## Sc6PtTe2 in P31m
DFT-r2SCAN results
DOS within ~0.4 eV of E$_F$: 0.997 states/eV per atom

## La$_2$InGa in Fm$\bar{3}$m, cubic
v2-sregTM results
DOS within ~0.2 eV of E$_F$: 0.541 states/eV per atom
avg. Fermi velocity v$_F$: 3.587 10⁵ m/s

## D019 Ti$_3$Sn(10$\bar{1}$0), 10.1 Å slab
DFT-PBEsol results
electron work function: 4.33 eV

## CoNi in R$\bar{3}$m, rhombohedral
N12 results
net magnetization: 1.06 μB per atom
experiment: CoNi (Fm-3m): saturation moment per atom = 1.2 μB (extrapolated to 0 K and infinite field, magnetic induction)

## L12 TmAl$_3$(111), 7.2 Å slab
DFT-PBEsol results
average nearest-neighbour interatomic distance: 2.876 Å
separation of the film's two opposite outermost atomic planes: 5.107 Å
separation of the closest pair of atoms: 2.821 Å

## Ta$_4$V$_2$C$_3$ in P3m1, trigonal, neutral interstitial O (O$_{i}$), supercell of 36 atoms
mBEEF results
DOS within ~0.4 eV of E$_F$: 0.424 states/eV per atom

## Au$_{12}$CuIn$_3$ in P4/mmm, tetragonal, neutral In on the Au site (In$_{Au}$) (site 1 of 5), supercell size: 32 atoms, reference: pure elements
PET-OMat-S (machine-learned potential) results
E$_{form}$: -0.29 eV

## TiNi5 in Cmmm
DFT-r2SCAN results
compression modulus: 217 GPa

## Ru3Ir in P63/mmc, (10-10) surface, 9.3 Å film
DFT-HSE06 results
electron work function: 5.07 eV

## wolframite indium niobate, Ni on the In site (Ni$_{In}$), substituted fraction x = 1/4
B3LYP results
calculated max. energy gap near E$_F$: 2.039 eV
calculated highest occupied to lowest unoccupied eigenvalue gap: 2.039 eV
net spin magnetisation per cell: 3 Bohr magnetons
maximum atom-resolved spin moment: 2.087 Bohr magnetons

## TaIrSi in Pnma, orthorhombic
DFT-r2SCAN results
cell parameter a: 6.400 Å
length of lattice vector b: 3.780 Å
c: 7.275 Å
experiment: a = 6.381, b = 3.787, c = 7.268 Å (diffraction, on the paper's own axes)

## ScBiO$_3$(001) in P2$_1$/c, monoclinic, 11.3 Å slab
DFT-r2SCAN results
ionization potential: 5.66 eV

## HfCuZn in P-6m2
r²SCAN+SOC results
formation energy from the elements: -0.19 eV/atom

## AgSbSe$_3$ in C2/m, monoclinic, neutral Sb vacancy defect (Vac$_{Sb}$), supercell size: 30 atoms, reference: pure elements
DFT-PBEsol results
E$_{form}$: 1.88 eV

## NaHgF$_3$(11$\bar{2}$0) in R3c, rhombohedral, 11.7 Å slab
DFT-PBEsol results
conduction band minimum below the vacuum level: 5.21 eV

## ScZn2Ge in P4/mmm, neutral Sc-on-Ge antisite, 32-atom cell, from the pure elements
PET-OMat-S (machine-learned potential) results
E$_{form}$: 1.46 eV

## TlBr (thallium bromide) in P6$_3$/mmc, hexagonal, (11$\bar{2}$0)-oriented surface, 11.2 Å slab
DFT-HSE06 results
calculated minimum direct energy gap: 3.083 eV
experiment: bulk TlBr (Pm-3m): smallest direct gap = 3.05 eV (optical)

## Hf$_2$RuAu$_6$(001) in C2/m, monoclinic, 6.2 Å slab
DFT-PBEsol results
specific surface energy: 1.71 J/m²

## PdNiIn$_3$(10$\bar{1}$0) in P$\bar{3}$m1, trigonal, 3.8 Å slab
DFT-PBEsol results
electron work function: 4.27 eV

## TiFe4In in F-43m, neutral Ti-on-In antisite, 24-atom cell
DFT (LDA) results
remark: doubtful
DOS within ~0.4 eV of E$_F$: 0.951 states/eV per atom
spin polarization P close to the Fermi level: -7.49 %
net spin magnetisation per cell: 24.57 Bohr magnetons
maximum atom-resolved spin moment: 1.784 Bohr magnetons

## KCaAs(100) in P4/nmm, tetragonal, 5.1 Å slab
DFT-r2SCAN results
specific surface energy: 0.45 J/m²

## AgSnSb in F$\bar{4}$3m, cubic, neutral Sb vacancy defect (Vac$_{Sb}$), supercell size: 24 atoms, reference: pure elements
PBEsol+SOC results
E$_{form}$: 0.85 eV

## Zr4CuAs in P4/mcc, Pd substituting for Cu, 1 in 4
GAM results
remark: doubtful: it includes the strain energy of another functional's geometry
substitution energy: -0.84 eV

## Ni4Au3 in I4/mmm
PBEsol+DMFT results
calculated band gap E$_g$: 0.00 eV

## Pd$_5$InSe in P4/mmm, tetragonal, Br on the Se site (Br$_{Se}$), substituted fraction x = 1/4
DFT (LDA) results
remark: doubtful: it includes the strain energy of another functional's geometry
substitution energy: 1.00 eV

## alpha-titanium(III) oxide(11$\bar{2}$0), 5.0 Å slab
PBEsol+DMFT results
calculated band gap E$_g$: 0.00 eV
experiment: bulk Ti2O3 (corundum, R-3c): band gap = 0.2 eV (optical conductivity)

## In$_2$AlGa$_3$N$_6$ in Pm, monoclinic
DFT-HSE06 results
average distance from Ga to its 4 nearest neighbors: 1.967 Å
average distance from Al to its 4 nearest neighbors: 1.908 Å

## K2LiHgF6 in Fm-3m
SevenNet-0 (machine-learned potential) results
compression modulus: 37 GPa

## MAX-phase niobium gallium carbide(11$\bar{2}$0), 7.8 Å slab
DFT-r2SCAN results
specific surface energy: 2.55 J/m²

## Mo$_2$Sb$_3$(100) in C2/m, monoclinic, 5.9 Å slab
DFT (LDA) results
DOS within ~0.2 eV of E$_F$: 0.455 states/eV per atom

## CoNi3Al2 in P4mm, Ga substituting for Al (next to 4 Co and 4 Ni), 1 in 8
DFT-r2SCAN results
remark: doubtful
net spin magnetisation per cell: 6.431 Bohr magnetons

## RbBe$_4$P$_3$ in C2/m, monoclinic
DFT-PBEsol results
volume per atom: 15.9 Å3/atom